Computed values

Measurements on Cu2CdGeSe4 (I-42m) find a band gap of 1.2 eV (tetragonal stannite, single crystal, 300 K, optical absorption). Within MN15-L, stannite copper cadmium germanium selenide (I-42m) (remark: doubtful) is found to have a calculated widest gap near the Fermi level of 0.404 eV.
Hf8Mo3Pb4W (I4/mmm) was studied in PET-OMat-S (machine-learned potential) (remark: doubtful: it relaxed to a cell whose proportions differ from the given one's by over 8%), where its bulk modulus equals 96 GPa.
V_Ni^{×} (site 2 of 3) in NNi3Pd (C2/m) (30 atoms per supercell) was studied in DFT-r2SCAN, where its density of states within about 0.4 eV of the Fermi level equals 1.118 states/eV per atom.
Within DFT-PBEsol, AlIn3S4 (Pm) is found to have a mean electron mass of 0.32 m_e.
TaNb2Mo3 (Pmma) was studied in DFT-PBEsol (remark: without LO-TO splitting), where its top optical phonon equals 269 cm-1.
The (110) surface of Sr2Zr3O8 (C2/m) (11.2 Å film) was studied in HISS, where its calculated smallest direct gap equals 6.065 eV.
Within DFT-PBEsol, Cs2Se3SnTeZn (Cm) is found to have an energy of formation of -0.8 eV/atom.
Within OFR2, Cu_Si in Co2HfSi2 (I4/mmm) (1/10 substitution) (remark: doubtful: it includes the strain energy of another functional's geometry) is found to have a substitution energy of 2.1 eV.
Within DFT-HSE06, P_N (next to 2 Fe) in Ac2FeN3 (Immm) (1/18 substitution) (remark: doubtful: it includes the strain energy of another functional's geometry) is found to have a substitution energy of 1.1 eV.
AlPd2 (Pnma) was studied in DFT-PBEsol, where its density of states within about 0.4 eV of the Fermi level equals 0.356 states/eV per atom.
A (001) slab of AsPdS (P213) (11.8-Å-thick slab) was studied in r2SCAN+SOC, where its ionization energy equals 5.2 eV.
Within DFT-r2SCAN, a (110) slab of BaCd (Pm-3m) (11.7-Å-thick slab) is found to have a mean distance to the nearest neighbour of 3.522 Å, a distance between the film's outermost nuclei of 9.143 Å and a shortest distance between two atoms of 3.503 Å.
Si substituting for Bi in Hf3Zr3ZnBi2 (P31m) (1 in 12) was studied in DFT-HSE06, where its density of states within about 0.4 eV of the Fermi level equals 0.445 states/eV per atom.
Cu_Ni in BaCo3NiO8 (R-3m) (1/4 substitution) was studied in DFT-HSE06, where its net spin moment of the cell equals 7 μB and its largest spin moment on one atom equals 1.049 μB.
Within DFT-PBEsol, Ta_Nb in Co7Nb (Fm-3m) (1/4 substitution) is found to have a density of states within about 0.4 eV of the Fermi level of 1.210 states/eV per atom, a spin polarisation near the Fermi level of -38.09 %, a net spin moment of the cell of 32.85 μB and a largest spin moment on one atom of 1.744 μB.
Ti5Ru6Al (Immm) was studied in HISS (remark: doubtful: the average over energy may be far from the value at the Fermi level itself, and can even change the other way), where its density of states within about 0.4 eV of the Fermi level equals 0.231 states/eV per atom.